Simulation summary

[HSE06 hybrid DFT] KPN₂ (space group I4̄2d, #122): computed E_g = 5.28 eV
[HSE06 hybrid DFT] normal spinel magnesium gallate: computed E_g = 5.11 eV
[HSE06 hybrid DFT] ZnIn2Se4 (space group I-4): computed E_g = 1.96 eV; vs measured: band gap = 1.82 eV (defect chalcopyrite, 298 K)
[HSE06 hybrid DFT] fergusonite lutetium niobate (space group C2/c, #15): computed E_g = 5.30 eV
[r2SCAN meta-GGA] Ti₃Y₄PbO₁₄ (space group R3̄m, #166): computed E_g = 3.13 eV
[r2SCAN meta-GGA] Nb2N (space group Pnma), no spin: computed E_g = 0.00 eV; vs measured: Nb2N (hexagonal, P63/mmc): band gap = 0 eV (a metal, no gap)
[HSE06 hybrid DFT] Sn₂CaF₆ (space group P1̄, #2): computed E_g = 4.30 eV
[HSE06 hybrid DFT] La8Ge3Te4S (space group R-3m): computed E_g = 0.00 eV
[HSE06 hybrid DFT] Cu2CdGeTeSe3 (space group Cm): computed E_g = 0.81 eV
[HSE06 hybrid DFT] InAsTe3 (space group R3m): computed E_g = 1.00 eV
[DD-RSH-CAM with spin-orbit coupling] LaSBr (lanthanum sulfide bromide) (space group Pbca, #61): computed E_g = 4.28 eV
[an optimally tuned hybrid with spin-orbit coupling] InCu₂BS₄ (space group I4̄2m, #121): computed E_g = 1.57 eV
[HSE06 hybrid DFT] CdMg₂S₃ (space group Fdd2, #43): computed E_g = 3.61 eV
[r²SCAN+rVV10] Ca8Ga2Al (space group C2/m): computed E_g = 0.00 eV
[HSE06 hybrid DFT] PtGe₇Te₁₆ (space group I4̄, #82): computed E_g = 0.00 eV
[r2SCAN meta-GGA] PtRh₄ (space group Immm, #71): computed E_g = 0.00 eV
[HSE06 hybrid DFT] AlCdAgTe₃ (space group C222₁, #20): computed E_g = 1.87 eV
[HSE06 hybrid DFT] In₃CuBi₁₂O₂₈ (space group C2, #5): computed E_g = 1.67 eV
[r²SCAN+U] Sr2MnSn2O8 (space group C2/m): computed E_g = 2.92 eV
[r2SCAN meta-GGA] Lu8NiGe3O20 (space group P1): computed E_g = 0.45 eV
[GW (G₀W₀@r²SCAN)] Na₄SiO₄ (tetrasodium orthosilicate) (space group P1̄, #2): computed E_g = 6.76 eV
[HSE06 hybrid DFT] CaSnO₃ (calcium tin oxide) (space group R3̄, #148): computed E_g = 4.79 eV; vs measured: band gap = 4.4 eV (powder, optical absorption)
[HSE06 hybrid DFT] In₄S₅ (space group C2/m, #12): computed E_g = 2.15 eV; vs measured: In4S5 (phase not stated): band gap = 0.9 eV (single crystal, 293 K, p-type, from half-maximum of long-wavelength photoresponse edge, photoconductivity spectral edge)
[r2SCAN meta-GGA] La2Ni2Si2C (space group C2/m): computed E_g = 0.00 eV